Calculations on dicopper tin trisulfide (Cu2SnS3) (Cmc21, No. 36) with HSE06 yield a computed minimum vertical band gap of 0.767 eV.
Calculations on LiH2N (C2/c, No. 15) with HSE06+D3 yield a computed minimum vertical band gap of 4.095 eV and a hole effective mass (harmonic mean over directions) of 1.229 mₑ.
With TM, we obtain for RbMgSb(100) (P4/nmm, No. 129) (slab thickness = 21.8 Å) a computed minimum vertical band gap of 1.074 eV.
With PBEsol, we obtain for ordered ZnSe0.5Te0.5(010) (Cm, No. 8) (slab thickness = 10.4 Å) a computed minimum vertical band gap of 1.723 eV. In experiments on bulk ZnSe0.5Te0.5 (alloy, F-43m), the band gap is 2.3 eV.
With r2SCAN, we obtain for ZnBi2F8(010) (C2/m, No. 12) (slab thickness = 7.3 Å) a computed minimum vertical band gap of 4.843 eV.
With r2SCAN, we obtain for the (11-20) surface of Mg2Cd2S3Te (R3m) (10.5 Å film) a computed minimum vertical band gap of 1.965 eV.
Calculations on a nanosheet of SbSeCl (P3m1, No. 156) (1 ML) with evGW0@r2SCAN yield a computed minimum vertical band gap of 3.251 eV.
With HISS, we obtain for the (010) surface of In2Ga3AsSb4 (Imm2) (4.4 Å film) a computed minimum vertical band gap of 1.275 eV.
Calculations on the (11-20) surface plane of cesium strontium bromide (CsSrBr3) (R3c, No. 161) (slab thickness = 8.4 Å) with PBEsol+D3(BJ) yield a computed minimum vertical band gap of 4.558 eV.
With HSE06, we obtain for Na3BrI2 (Immm, No. 71) a computed minimum vertical band gap of 4.592 eV.
With HSE06, we obtain for Si2CGe(010) (Cm, No. 8) (slab thickness = 6.6 Å) a computed minimum vertical band gap of 0.935 eV.
Calculations on Cu2SiS3(010) (Fdd2, No. 43) (slab thickness = 11.0 Å) with SG4 (remark: doubtful: the result may owe much to the strain of another method's geometry) yield a computed minimum vertical band gap of 1.365 eV. In experiments on bulk Cu2SiS3 (Cc), the band gap is 2.56 eV (powder).
With LDA, we obtain for a sheet of γ-InSe (R3m) (1 layer) a computed minimum vertical band gap of 1.529 eV. In experiments on bulk InSe (rhombohedral, R3m), the smallest direct gap is 1.35 eV.
Calculations on the (100) surface of NaAcPb2S4 (I4/mmm) (5.9 Å film) with PBEsol yield a computed minimum vertical band gap of 1.922 eV.
With TASK, we obtain for H3OBr (R3m, No. 160) a computed minimum vertical band gap of 7.367 eV.
Calculations on Ca4O3F2(001) (C2/m, No. 12) (slab thickness = 14.3 Å) with HSE03 yield a computed minimum vertical band gap of 4.934 eV.
Calculations on Ga4NPAs2 (I-42m, No. 121) with HISS yield a computed minimum vertical band gap of 1.407 eV.
With TASK, we obtain for a nanosheet of molybdenum ditelluride (MoTe2) (P-6m2, No. 187) (N = 2 layers) a computed minimum vertical band gap of 1.206 eV. As measured, bulk MoTe2 (P63/mmc) has a smallest direct gap of 1.06 eV (spectroscopic ellipsometry).
With TASK, we obtain for a nanosheet of tellurium disulfide (TeS2) (C2, No. 5) (1 ML) a computed minimum vertical band gap of 2.837 eV.
Calculations on Ge2SeTe (R3m) with LDA yield a computed minimum vertical band gap of 0.626 eV.
With mBEEF, we obtain for the (100) surface of CaHfV2O8 (I-4m2) (10.5 Å film) a computed minimum vertical band gap of 2.992 eV.
Calculations on the (010) surface of Mg5CdS6 (C2/m) (5.5 Å film) with HSE12 yield a computed minimum vertical band gap of 1.534 eV.
With HSE06, we obtain for In2Ga3PSb4(11-20) (R3m, No. 160) (slab thickness = 8.7 Å) a computed minimum vertical band gap of 1.429 eV.
Calculations on the (100) surface of Ge3Si2C (I-4m2) (3.7 Å film, hydrogen-capped) with HSE06 yield a computed minimum vertical band gap of 1.808 eV.